Calculated properties

We ran r²SCAN on lanthanum orthoborate in R3m and found that its largest coupling of a longitudinal thickness vibration is 21.6 %, its largest longitudinal piezoelectric strain coefficient is 18.1 pC/N, its largest longitudinal piezoelectric stress coefficient is 1.84 C/m², its largest longitudinal piezoelectric voltage coefficient is 122.4 mV m/N, its hydrostatic piezoelectric coefficient is 19.4 pC/N and its largest piezoelectric shear coefficient is 32.7 pC/N.

When scheelite-type yttrium orthoarsenate is calculated with a calculation of effective masses (r2SCAN on HSE06's structure, without spin-orbit coupling), the distance from the holes' edge to the other spin's is 0.00 eV.

We ran HSE06+D3 on GaPSe₃ in R-3 and found that its volume is 25 Å³ per atom.

We ran r2SCAN+rVV10 on KNa₂MgP in P4/nmm and found that its density is 1.56 g/cm³, its energy above competing phases is 41 meV/atom, its cohesive energy is 2.16 eV/atom and its states at Fermi level is 0.18 per eV per atom.

When ThSbSe in P4/nmm is calculated with r2SCAN+rVV10, the share of sunlight that a flat surface absorbs is 52 %, the plasmonic quality −ε1/ε2 at 633 nm is 0.00, the reflectance at 633 nm is 32 %, the transmittance of daylight through a film 200 nm thick is 0.0 %, the contrast of the reflectance between polarisations at 633 nm is 4 points and the ratio of the second-greatest to the greatest of the three principal plasma energies is 1.

When Ag2PbBr4 in C2/m is calculated with r²SCAN (remark: without LO-TO splitting), the top optical phonon is 142 cm⁻¹.

Experimentally, CsF (Fm-3m) has an electronic permittivity of 2.16 (293 K). When rock-salt caesium fluoride is calculated with r²SCAN, the electronic permittivity by r2SCAN is 2.31.

We ran r2SCAN with independent particles and HSE06's gap, where absorption reaches 1 per μm on LiSr2TcO6 in I4/m and found that its photon energy at which absorption reaches 1 per μm is 2.62 eV.

When URh2B2C in I4/mmm is calculated with r²SCAN, the theoretical band gap is 0.0 eV.

We ran PBEsol on YPd2Si2 in I4/mmm and found that its net moment is 0.0 μB per atom.

We ran r2SCAN+rVV10 on Cs₂CrSnCl₆ in I4/mmm and found that its energy of formation is -1.8 eV per atom.

Experimentally, BeO (P63mc) has a thermal conductivity of 209 W/(m K) (311 K). When BeO in F-43m (temperature: 300) is calculated with PBEsol, the lattice thermal conductivity along c at 300 K by the Boltzmann equation in PBEsol is 426.17 W/(m K).

As measured, MgTiO3 (R-3) has a static permittivity of 17 (ceramic, at 5 GHz). When geikielite (MgTiO3) in R-3 is calculated with HSE06, the static permittivity is 18.

We ran r2SCAN+rVV10 on NaLi₂AlAs₂ in I-42d and found that its change of the mean refractive index with pressure is -9.58 10⁻³ per GPa, its largest stress-optic coefficient is 24.98 per TPa, its largest acousto-optic figure of merit for longitudinal sound is 16.58 10⁻¹⁵ s³/kg and its largest Brillouin figure n⁷p²/ρv is 105.3 10⁻⁹ m² s/kg.

We ran a calculation of effective masses (r2SCAN on HSE06's structure, without spin-orbit coupling) on AcZn3N3 in P63/m and found that its hole mass in the lightest direction is 0.15 mₑ, its hole mass in the heaviest direction is 1.23 mₑ, its holes' distance to the next band at their edge is 1.12 eV, its electrons' least distance to the next band, among the states near their edge is 0.88 eV, its holes' least distance to the next band, among the states near their edge is 0.90 eV and its mean mass of the heavier carrier in r2SCAN is 0.37 mₑ.

We ran an independent-particle absorption spectrum (r2SCAN, shifted to HSE06's gap) on disodium acetylide in I4₁/acd and found that its birefringence at 589 nm is 0.116, its refractive index at 589 nm is 1.66 and its theoretical height of the onset of absorption above the band gap is 0.49 eV.